DFT results

According to PBEsol, Al2Ga2InN5 (space group Cm) (+2.4% [001] uniaxial strain) (remark: doubtful) has a hole effective mass (harmonic mean over directions) of 0.916 m_0.
According to PBE, LiNbO3-type MgO3Ti (remark: doubtful) has a hole effective mass (harmonic mean over directions) of 1.905 m_0.
According to PW91, half-Heusler NiSiTi has a hole effective mass (harmonic mean over directions) of 1.151 m_0.
According to PBEsol, cubic perovskite BaO3Ti (+1% (001) biaxial strain) has a hole effective mass (harmonic mean over directions) of 1.134 m_0.
At the PBE level, GeN4Si2 (space group Pm) (+0.75% (100) biaxial strain) shows a hole effective mass (harmonic mean over directions) of 1.173 m_0, an E_strained − E_unstrained of 1.587 meV/atom and a mean in-plane stress σ∥ (positive = tensile) of 3.016 GPa.
According to LDA, ScGe2SbSe5 (space group P3m1) has a hole effective mass (harmonic mean over directions) of 0.740 m_0.
According to SCAN, O4SiSn (space group P21) (remark: doubtful) has a hole effective mass (harmonic mean over directions) of 4.629 m_0.
At the r2SCAN level, BGaK2O4 (space group F-43m) (remark: doubtful) shows a hole effective mass (harmonic mean over directions) of 2.083 m_0.
At the PBEsol level, TiSi2O6 (space group C2) (+2% biaxial strain in the (100) plane, other dimensions held) shows a hole effective mass (harmonic mean over directions) of 2.543 m_0.
According to r²SCAN+D3(BJ), GaIn3Se4 (space group P3m1) (+1% strain along [0001], no Poisson relaxation) has a hole effective mass (harmonic mean over directions) of 0.229 m_0.
At the MS2 level, alpha-CsI3Pb shows a hole effective mass (harmonic mean over directions) of 0.124 m_0.
At the PBE level, Ba2SrTi3O9 (space group Pm) (-0.8% biaxial strain in the (001) plane) shows a hole effective mass (harmonic mean over directions) of 1.299 m_0, an E_strained − E_unstrained of 0.782 meV/atom and a mean in-plane stress σ∥ (positive = tensile) of -1.150 GPa.
At the MS2 level, rh-In2O3 (remark: doubtful) shows a hole effective mass (harmonic mean over directions) of 1.634 m_0.
According to rVV10, 2H-WSe2 (space group P63/mmc) (-1% biaxial strain in the (0001) plane) has a hole effective mass (harmonic mean over directions) of 0.944 m_0, an E_strained − E_unstrained of 2.905 meV/atom and a mean in-plane stress σ∥ (positive = tensile) of -2.154 GPa. Experiment gives WSe2 (1H monolayer, P63/mmc) a hole mass of 0.4 m_e (monolayer, doped, scanning SET compressibility).
According to PBE, ScInGaBN4 (space group P2/m) has a hole effective mass (harmonic mean over directions) of 0.754 m_0.
According to rVV10, BiO6Sn2Ta (space group Pmm2) has a hole effective mass (harmonic mean over directions) of 1.450 m_0.